Within r2SCAN+rVV10, ordered SnTe0.5S0.5 (P2_1/m) is found to have a V/N of 28.7 Å³/atom.
ScMgFe2Ir4 (P4/mmm) was studied in r2SCAN meta-GGA, where its V/N equals 14.5 Å³/atom.
Ba4BeO5 (P21) was studied in r2SCAN meta-GGA, where its V/N equals 18.9 Å³/atom.
BeThN2 (Pnma) was studied in r2SCAN meta-GGA, where its V/N equals 12.8 Å³/atom.
cadmium telluride (Pbca) was studied in r2SCAN+rVV10, where its V/N equals 35.1 Å³/atom. Experiment gives CdTe (F-43m) a volume of 34.01 Å³/atom (diffraction).
LaNi7Pt24 (Pm-3m) was studied in r2SCAN meta-GGA, where its V/N equals 15.0 Å³/atom.
Within r2SCAN+rVV10, CdS2 (P-42_1m) is found to have a V/N of 21.5 Å³/atom.
BaMg3Sb3 (P6_3/mmc) was studied in r2SCAN meta-GGA, where its V/N equals 33.3 Å³/atom.
Within r2SCAN meta-GGA, UZr3C4 (Cmmm) is found to have a V/N of 13.7 Å³/atom.
Within r2SCAN+rVV10, Na7C18(BH4)3 (P3m1) is found to have a V/N of 10.3 Å³/atom.
Sr2CdGe3(PO4)6 (C2/c) was studied in r2SCANh, where its V/N equals 11.9 Å³/atom.
Within r2SCAN+rVV10, PdAuBi3 (P2_1/m) is found to have a V/N of 25.7 Å³/atom.
Within HSEsol, MgRu(SO4)2 (C2/m) is found to have a V/N of 10.9 Å³/atom.
magnesium metaborate (R-3) was studied in r2SCAN meta-GGA, where its V/N equals 8.3 Å³/atom.
Within r2SCAN meta-GGA, Fe5Al3 (Pmmm) is found to have a V/N of 12.5 Å³/atom.
Within r2SCAN meta-GGA, Ra2Pa2O7 (Imma) is found to have a V/N of 18.4 Å³/atom.